| Crystal | Symmetry | System | Method | Calculated smallest valence-to-conduction band gap at the same k-point [eV] | observed |
|---|---|---|---|---|---|
| BiSbSeTe2 | C2/m | -0.8% biaxial strain in the (100) plane | HSE06@PBE | 0.459 | - |
| Cd3HgS2Se2 | Pm | - | HSE06@PBE | 1.058 | - |
| HfSeS | P3m1 | - | HSE06@PBE | 2.562 | - |
| Cd2SeS | Pmn2_1 | under biaxial strain of +1.5% in the (001) plane, other dimensions fixed | HSE06@PBE | 1.389 | - |
| Rb2TaNbO6 | Pmm2 | - | GW (G₀W₀@PBE) | 3.869 | - |
| c-boron nitride | - | under biaxial strain of +2% in the (001) plane, other dimensions fixed | HSE06@PBE | 10.13 | BN (hexagonal (layered), P63/mmc): smallest direct gap = 6.42 eV (film, 300 K, photocurrent excitation spectroscopy) |
| Mg4SeTe3 | P3m1 | +1.5% (0001) biaxial strain | vdW-DF-cx | 2.215 | - |
| zinc blende ZnSe | F-43m | - | PBE+D3(BJ) | 1.336 | band gap = 2.7 eV (zincblende, 298 K) |
| Al2SeS | - | sheet | HSEsol | 2.820 | - |
| Al2PSb | R3m | constrained to the Al2PAs lattice | hybrid DFT (HSE06) | 1.269 | - |
| InAlPAs | Pmm2 | - | LAK | 2.042 | - |
| AuCu5I6 | P3m1 | +1% biaxial strain in the (11-20) plane | DFT (PBE) | 1.202 | - |
| CsYCdSe3 | Cmcm | -1% (010) biaxial strain | HSE06@PBE | 2.934 | CsYCdSe3 (Cmcm): optical gap = 2.54 eV (for light along the 11.1 Å axis, at an unstated temperature, by optical absorption, on a single crystal) |
| wurtzite aluminium arsenide | P6_3mc | - | DFT (PBEsol) | 1.797 | AlAs (phase not stated): smallest direct gap = 3.13 eV (4 K) |
| SrCaTi2O6 | I-42m | under biaxial strain of -3.6% in the (001) plane, other dimensions fixed | DFT (r2SCAN) | 2.863 | - |
| Ge2Sb2S5 | - | two-dimensional (2D) nanosheet | TPSS | 0.748 | - |